Computed values

1. zincblende GaP: PET-MAD-S 1.6 (machine-learned potential) mean atomic volume 20.2 Å^3/atom; vs measured: volume = 20.24 Å³/atom (diffraction)
2. Pd7Cu3 (space group C2): LDA (VWN) density of electronic states g(E) within roughly 0.2 eV on either side of the Fermi level 1.281 states/eV per atom